First-principles data

Q: What does DFT (LDA) give for Sr2AuC in Cmcm?
A: The computed band gap is 0.00 eV.

Experimentally, unstrained SiC (6H, P63mc) has a band gap of 3.0 eV (indirect).
Task: estimate the DFT-PBEsol result for 14H-SiC (under biaxial strain of +3% in the (0001) plane, other dimensions fixed).
Answer: computed band gap 1.58 eV

Experimentally, unstrained AlN (zincblende, F-43m) has a band gap of 5.34 eV.
Task: estimate the GW (G0W0@PBE) result for AlN in F4̄3m (under uniaxial strain of +1.5% in the [111] direction, other dimensions fixed).
Answer: computed band gap 4.64 eV

Q: What does rVV10 give for Ni₄Pt in R3̄m ((0001)-plane biaxial strain: -1%)?
A: The computed band gap is 0.00 eV.

Q: What does DFT-PBE give for a sheet of InSbTe3 (-2% biaxial strain in its plane)?
A: The computed band gap is 0.19 eV.

Q: What does DFT-PBEsol give for Pt2Ge in P63/mmc (on the lattice of Co2Ge)?
A: The computed band gap is 0.00 eV.

Measurements on unstrained CuCl (γ, cubic) find a band gap of 3.4 eV (direct, at low temperature).
Task: estimate the PBE0 result for CuCl in P6₃mc (lattice fixed to that of CuBr).
Answer: computed band gap 2.08 eV

Measurements on unstrained MnZnTe2 (alloy, F-43m) find an optical gap of 2.0 eV (UV-vis-NIR absorption edge).
Q: What does DFT-HSE06 give for MnZnTe₂ in Pmmm ((010)-plane biaxial strain: +2.25%)?
A: The computed band gap is 0.00 eV.